orthorhombic GeSiO4 (No. 65)
functional: MS2
calculated smallest valence-to-conduction band gap at the same k-point: 3.621 eV

wurtzite BP (P63mc), +0.8% uniaxial strain along [0001]
functional: WC
calculated smallest valence-to-conduction band gap at the same k-point: 2.774 eV
experiment: BP (F-43m): smallest direct gap 4.25 eV (film, photo- and electroreflectance)

orthorhombic GeO2 (No. 33)
functional: DFT-HSE06
calculated smallest valence-to-conduction band gap at the same k-point: 5.779 eV
experiment: GeO2 (rutile, P42/mnm): band gap 4.68 eV (10 K, optical absorption)

Pb2Zn3S2Se3 (R3m)
functional: DFT-HSE06
calculated smallest valence-to-conduction band gap at the same k-point: 1.730 eV

tetragonal Ti4Ni4In2BiSb (No. 82)
functional: GW (G₀W₀@r2SCAN)
calculated smallest valence-to-conduction band gap at the same k-point: 0.782 eV

H2SO4 (C2/c), at 1.5 GPa
functional: rVV10
calculated smallest valence-to-conduction band gap at the same k-point: 6.196 eV

monoclinic Sb2Te3 (No. 11)
functional: DFT (LDA)
calculated smallest valence-to-conduction band gap at the same k-point: 0.233 eV

orthorhombic Be2Cd3STe4 (No. 44), under 6 GPa pressure
functional: r2SCAN+SOC
calculated smallest valence-to-conduction band gap at the same k-point: 1.579 eV